DFT results

Calculations on HfWO4 (space group Cmmm) (-1.5% biaxial strain in the (001) plane) with r2SCAN yield a volume per atom of 11.8 A^3/atom.
Calculations on VSn2Se6 (space group P-3m1) (+1.12% shear strain between [11-20] and [0001]) with LDA yield a total magnetic moment per atom of 0.13 Bohr magnetons per atom.
With vdW-DF2, we obtain for Cs2AgLaCl6 (space group Fm-3m) (on the lattice of Cs2AgAuCl6) a calculated energy band gap of 3.55 eV.
With PBEsol, we obtain for ordered InP0.5Sb0.5 (space group P3m1) (remark: without LO-TO splitting) a highest Γ-point phonon frequency of 304 1/cm.
Calculations on an isolated sheet of NbSnSe4 with PET-MAD-S 1.6 (machine-learned potential) yield an enthalpy of formation of -0.63 eV/atom.
Calculations on SnGe (space group I-4m2) (-1% uniaxial strain along [110]) with PET-MAD-S 1.6 (machine-learned potential) yield an elastic strain energy of 0.741 meV per atom and an applied uniaxial stress (σ > 0 for tension) of -0.999 GPa.
Calculations on WMoRu6 (space group P-6m2) with MACE-MPA-0 (machine-learned potential) yield a modulus of rigidity (Hill average) of 161.8 GPa, an E_VRH of 416.1 GPa, an elastic modulus C11 of 539.5 GPa, an elastic modulus C12 of 186.1 GPa, an elastic modulus C13 of 212.1 GPa and an elastic modulus C33 of 620.3 GPa.
With PBE, we obtain for Co4GeSi3 (space group R3) a volume per atom of 11.3 A^3/atom.
With LDA, we obtain for SnSrTi2O6 (space group P4mm) (remark: doubtful: it includes the strain energy of another functional's geometry) an enthalpy of formation of -3.06 eV/atom.
With PBEsol, we obtain for VNbC2 (space group P-6m2) (-1% biaxial strain in the (0001) plane) a strain perpendicular to the (0001) plane of 0.986 %.
Calculations on ordered Mg0.2Cd0.8O (space group Cm) (+2% uniaxial strain along [010]) with PBEsol yield a longest O–neighbour distance in the first coordination sphere of 2.196 Å and a ⟨ε_⊥⟩ of -0.825 %.
With PBEsol, we obtain for hexagonal-diamond Ge (space group P63/mmc) (+1.2% biaxial strain in the (0001) plane) a strain perpendicular to the (0001) plane of -0.410 %.
Calculations on Ni9Cu3O16 (space group P-4m2) with PBE+U yield a volume per atom of 10.1 A^3/atom.
Calculations on In2NAs (space group R3m) (+2% uniaxial strain along [0001], other dimensions held) with r2SCAN yield an electronic DOS in a window of about ±0.2 eV centered on the Fermi energy of 0.141 states/eV per atom, an elastic strain energy of 3.961 meV per atom and an applied uniaxial stress (σ > 0 for tension) of 3.032 GPa.
With PBE, we obtain for an isolated sheet of ordered ScCI0.5Br0.5 (on the lattice of Y2C2IBr) a mean nearest-neighbour distance of 2.133 Å, a geometric thickness (center to center of the outermost atoms) of 6.145 Å and a Sc-site bond distance averaged over the first neighbor shell of 2.449 Å.
Calculations on Hg2Zn4Se3Te3 (space group P3m1) (+6.75% shear strain between [11-20] and [0001]) with SevenNet-l3i5 (machine-learned potential) yield an elastic strain energy of 5.494 meV per atom and a stress in shear of 0.885 GPa.
With PBEsol, we obtain for CdSbSnI (space group Pmmn) (on the lattice of CdSbSnBr) a mean nearest-neighbour distance of 3.011 Å and an average I-site bond length (4 nearest neighbors) of 3.212 Å.
With PBE, we obtain for VNi4Ga (space group P63mc) a total magnetic moment per atom of 0.28 Bohr magnetons per atom.
With PET-OMAD-S (machine-learned potential), we obtain for TiN (space group P63/mmc) a volume per atom of 9.2 A^3/atom. Experimentally, TiN (Fm-3m) has a volume of 9.51 Å³/atom (diffraction).
With GLLB-SC, we obtain for ordered Zr0.5Ti0.5O2 (space group P21212) (-1.5% biaxial strain in the (010) plane, other dimensions held) a calculated minimum direct band gap of 4.939 eV. As measured, unstrained Zr0.5Ti0.5O2 (alloy, Pbcn) has a band gap of 3.65 eV (diffuse reflectance at room temperature).
Calculations on As2AlB3N6 (space group P3m1) (at 4 GPa) with PBE yield a calculated energy band gap of 0.00 eV.
Calculations on TlCrV2O8 (space group P21/m) with PBE+U yield a largest local magnetic moment (spin contribution) of 1.200 μ_B.
Calculations on M'-lutetium orthotantalate (+2% uniaxial strain along [010], other dimensions held) with HSE06@PBE yield a calculated minimum direct band gap of 6.425 eV.
Calculations on ordered Sr0.5Ca0.5HfO3 (space group Imm2) with r2SCAN (remark: doubtful) yield a mean nearest-neighbour distance of 2.136 Å, a lattice constant a of 5.744 Å, a lattice parameter b of 8.028 Å and an average Hf-site bond length (6 nearest neighbors) of 2.071 Å.